Compound; Space group; Theory; Remark; Result; experimental value
TaAlB; Cmcm; r2SCAN meta-GGA; -; formation energy -0.55 eV/atom; -
MoC(10-11)/LuTaO4(010); -; r2SCAN+rVV10 with HSE06 band edges; this method failed a lab check: a barrier's change between two metals on one substrate; "electron barrier 0.480 eV; hole barrier 5.23 eV"; -
MgGaAlTe4; I-4; r2SCAN meta-GGA; -; magnetic moment 0.00 μB/atom; -
LaB6(111)/GaAs(110); -; r2SCAN+rVV10; -; "shortest distance across 2.10 Å; interface dipole -0.733 eV"; -
Ca2PI(10-14)/BaSnO3(110); -; r2SCAN+rVV10; -; "work of separation 1.04 J/m²; shortest distance across 1.73 Å; interface dipole -0.669 eV"; -
Cu(001) on top of BaO(001); -; r2SCAN+rVV10; -; spacing 2.46 Å; -
Si(110)/BiOF(001), lattice match 2; -; r2SCAN+rVV10; -; "work of separation 0.907 J/m²; shortest distance across 1.68 Å; interface dipole 1.55 eV"; -
Ba3P2O8(0001)/AlN(11-20) stack; -; r2SCAN+rVV10 with HSE06 band edges; -; "valence offset (film less substrate) -1.77 eV; conduction offset (film less substrate) -0.352 eV"; -
Fm-3m Ag(100) on P-3m1 Mg3Sb2(10-11); -; r2SCAN+rVV10 with HSE06 band edges; this method failed a lab check: a barrier's change between two metals on one substrate; "electron barrier 0.0933 eV; hole barrier 0.424 eV"; -
ScGe contact to Ge(110); -; r2SCAN meta-GGA; -; interface energy 0.750 J/m²; -
Cd(0001) on top of corundum-structured Al2O3(01−12); -; r2SCAN+rVV10; this method failed a lab check: a work of adhesion's change between two substrates; "work of separation 0.670 J/m²; work of adhesion (at most twice the metal's surface energy) 0.669 J/m²; contact angle 62.9 degrees"; -
Ag on InGaP2(001); -; r2SCAN meta-GGA; -; interface energy 0.803 J/m²; -
Fm-3m SrO(100) on Pnma CsPbBr3(010); -; r2SCAN+rVV10 with HSE06 band edges; -; "valence offset (film less substrate) -0.640 eV; conduction offset (film less substrate) 2.47 eV"; -
P63/mmc Ti2AlC(0001) on Cmc21 Zn2PN3(100); -; r2SCAN+rVV10; this method failed a lab check: work of separation; work of separation 2.83 J/m²; -
Al2O3 covered by BaPt; -; r2SCAN meta-GGA; a learned potential made the glass; "work function of the parted electrode 2.19 eV; unrelaxed work of separation 1.48 J/m²"; -
YOI on HfS2; -; r2SCAN+rVV10 with HSE06 band edges; -; electron barrier from the lower sheet into the upper 2.46 eV; -
SiSe2(100)/FeF2(101); -; r2SCAN+rVV10; -; "work of separation 0.219 J/m²; shortest distance across 2.82 Å; interface dipole -0.669 eV"; -
Lu2WO6(100)/TiO2(112) (I4_1/amd); -; r2SCAN+rVV10; -; "work of separation 1.41 J/m²; shortest distance across 1.95 Å; interface dipole -1.53 eV"; -
La2Zr2O7; Fd-3m; r2SCAN meta-GGA; -; volume 14.4 Å³/atom; volume = 14.26 Å³/atom (diffraction)
NiSi(011)/Bi(01-12); -; r2SCAN+rVV10; -; "work of separation 1.32 J/m²; shortest distance across 2.65 Å; contact potential 0.762 eV"; -
LaGa2(10-12)/cubic TaN(100); -; r2SCAN+rVV10; -; "work of separation 1.78 J/m²; shortest distance across 2.15 Å; contact potential 0.867 eV"; -
Ni2ScSbO6; R3; r2SCAN meta-GGA; -; "density 5.84 g/cm³; energy above competing phases -3 meV/atom; cohesive energy 5.30 eV/atom"; -
CaLa2Bi2; P4/mbm; r2SCAN meta-GGA; -; formation energy -1.08 eV/atom; -
Zr5Al3C(0001)/Mg(0001); -; r2SCAN+rVV10; -; "work of separation 2.24 J/m²; shortest distance across 2.86 Å; contact potential 0.351 eV"; -